Computed values

formula, symmetry, case, theory, remark, result, experiment
CaAs, #189, +0.5% uniaxial strain parallel to [0001], MACE-MPA-0 (machine-learned potential), -, volume 26.6 Å³/atom, unstrained CaAs (P-62m): volume 26.39 Å³/atom (diffraction)
Rb2Sc2Bi2Te, #139, -, optPBE-vdW, -, volume 39.1 Å³/atom, -
MnAu2Ag6, #2, -, vdW-DF-cx, -, density of states within about 0.2 eV of the Fermi level 0.354 states/eV per atom; spin polarisation near the Fermi level -20.82 %; largest spin moment on one atom 3.941 μB, -
AlGaN2, #11, -, r2SCAN+D3(BJ), -, density 3.717 g/cm³; mean distance to the nearest neighbour 1.837 Å; lattice constant a 4.822 Å; lattice constant b 2.881 Å; lattice constant c 8.208 Å; β of the conventional cell 102.3 °, -
Ta3TiMn8Ga4, #221, -, rMS-RPBEl, doubtful, density of states within about 0.4 eV of the Fermi level 0.638 states/eV per atom; spin polarisation near the Fermi level -92.76 %; largest spin moment on one atom 1.395 μB, -
Cs2Pb2STe2, C2/m, -, PBEsol, -, formation energy -0.68 eV/atom, -
D023 Pd3In, -, (001) in-plane biaxial strain of +0.5%, PBEsol, -, volume 15.7 Å³/atom, -
Y2CuO4, #139, at the lattice parameters of Ce2CuO4, r²SCAN, -, density of states within about 0.2 eV of the Fermi level 0.105 states/eV per atom; shear modulus (Hill average) 45.57 GPa; Young's modulus (Hill average) 120.0 GPa; elastic constant C11 221.7 GPa; elastic constant C12 131.2 GPa; elastic constant C13 21.37 GPa, -
AgCd2AlSe4, #8, -1.5% uniaxial strain parallel to [100], r²SCAN, -, "energy relative to the unstrained cell 0.823 meV/atom; uniaxial stress, positive in tension -0.599 GPa", -
Pt2Al, Pnma, -2.4% biaxial strain in the (010) plane, r²SCAN, -, "density of states within about 0.4 eV of the Fermi level 0.351 states/eV per atom; energy relative to the unstrained cell 16.48 meV/atom; mean in-plane stress, positive in tension -7.961 GPa", -
ZrRh6Ga, #123, -, PBEsol, -, density of states within about 0.2 eV of the Fermi level 0.806 states/eV per atom, -
NaZn2AlSe4, #121, -, r²SCAN, -, formation energy -0.99 eV/atom, -
SrCu2SiS4, #112, -, HSE06, -, volume 21.6 Å³/atom, -
CuGeF6, #2, -, PBEsol, -, largest spin moment on one atom 0.742 μB, -
Hf3VC3N, R3m, -, PBEsol, -, bulk modulus 267 GPa, -
MoGa, #141, -, rSCAN, -, density of states within about 0.2 eV of the Fermi level 0.573 states/eV per atom, -
Cr3NbHf2N6, #156, at 2.5 GPa, PBEsol, -, change in volume -0.862 %, -
Ti4AuZn3, #123, -, PBEsol, -, lowest optical phonon at the zone centre (negative if imaginary) 65.90 cm⁻¹, -
MnRuFeAl, F-43m, -, optPBE-vdW, not the ground state, elastic constant C12 137.7 GPa; elastic constant C44 145.1 GPa; largest spin moment on one atom 2.454 μB; Poisson's ratio (Hill average) 0.250; longitudinal speed of sound in a polycrystal 6.609 km/s; transverse speed of sound in a polycrystal 3.815 km/s, -
DyNbO4, #15, -, PBEsol, -, volume 12.1 Å³/atom, -
Ag2Cu3, #166, -, PBEsol, -, calculated band gap 0.00 eV, -
rhombohedral In2O3, -, shear strain of +2.25% between the [0001] and [1-100] directions, HSE06, -, calculated smallest direct gap 2.760 eV; energy relative to the unstrained cell 1.410 meV/atom; shear stress 1.496 GPa, "unstrained In2O3 (cubic bixbyite, Ia-3): band gap 2.7 eV (single crystal, photoemission)"
In2GaAlP4, #160, -, r²SCAN, -, calculated smallest direct gap 1.253 eV, -
MgLa2CoO6, R-3, -, optB86b-vdW, -, net magnetic moment 0.10 μB/atom, -
BaCaZnSe3, #8, -, MACE-MPA-0 (machine-learned potential), -, shear modulus (Hill average) 13.69 GPa; Young's modulus (Hill average) 35.31 GPa; highest zone-centre vibration of the computed cell 222.0 cm⁻¹; energy relative to the Cmcm order 83.82 meV/atom; Poisson's ratio (Hill average) 0.290; longitudinal speed of sound in a polycrystal 3.191 km/s, -
Ti3Co2NiSi3, #8, -, GAM, -, density of states within about 0.2 eV of the Fermi level 0.590 states/eV per atom, -
Zn5Ir6Al, #71, +2% uniaxial strain parallel to [100], PBEsol, -, volume 13.5 Å³/atom, -
NbGeO4, #65, (001) in-plane biaxial strain of -2%, PET-OMAD-S (machine-learned potential), -, volume 10.3 Å³/atom, -
MnTiSb2, #164, -, PET-OMat-S (machine-learned potential), -, volume 21.0 Å³/atom, -
YbNi2Ge2, #139, -1.5% uniaxial strain parallel to [001], r²SCAN, -, lattice constant a 4.036 Å; lattice constant c 9.684 Å; density 9.174 g/cm³; mean distance to the nearest neighbour 2.485 Å; shortest distance from Ni to its first shell of neighbours 2.326 Å; longest distance from Ni to its first shell of neighbours 2.326 Å, "unstrained YbNi2Ge2 (tetragonal ThCr2Si2-type, I4/mmm): a = 4.001, c = 9.733 Å"
Mn3Pt, #223, -, PBEsol, -, net magnetic moment 0.39 μB/atom, -
gahnite (ZnAl2O4), -, (111) in-plane biaxial strain of +2.4%, rigid-ion Morse (force field), -, volume 9.6 Å³/atom, unstrained ZnAl2O4 (Fd-3m): volume 9.44 Å³/atom (diffraction)